Simulation summary

Calculations on trigonal Pt₂Se₃Te (space group P-3m1) ((0001) biaxial strain, ε = +2%) with r2SCAN+D3(BJ) yield a lattice constant a of 3.899 Å, a lattice constant c of 19.76 Å, a density of 9.633 g/cm³, a mean distance to the nearest neighbour of 2.583 Å, a shortest distance from Pt to its first shell of neighbours of 2.554 Å and a longest distance from Pt to its first shell of neighbours of 2.663 Å.
Calculations on 2H-copper indium oxide with PBE yield a lattice constant a of 3.360 Å, a lattice constant c of 11.68 Å, a density of 6.117 g/cm³, a mean distance to the nearest neighbour of 1.942 Å, a shortest distance from O to its first shell of neighbours of 1.852 Å and a longest distance from O to its first shell of neighbours of 1.852 Å.
Calculations on rhombohedral PtTe (space group R-3m) ((0001) biaxial strain, ε = +1%) with rev-vdW-DF2 yield a lattice constant a of 4.026 Å, a lattice constant c of 19.95 Å, a density of 11.48 g/cm³, a mean distance to the nearest neighbour of 2.630 Å, a shortest distance from Te to its first shell of neighbours of 2.630 Å and a longest distance from Te to its first shell of neighbours of 2.630 Å. Measurements on unstrained PtTe (R-3m) find a = 3.953, c = 19.794 Å (single crystal, 200 K, single-crystal X-ray diffraction).
Calculations on ilmenite-type MnSnO3 (space group R-3) (-0.75% biaxial strain in the (0001) plane) with r2SCAN yield a lattice constant a of 5.329 Å, a lattice constant c of 14.61 Å, a density of 6.146 g/cm³, a mean distance to the nearest neighbour of 2.056 Å, a shortest distance from Mn to its first shell of neighbours of 2.112 Å and a longest distance from Mn to its first shell of neighbours of 2.318 Å. As measured, unstrained MnSnO3 (R-3) has a = 5.359, c = 14.505 Å (diffraction).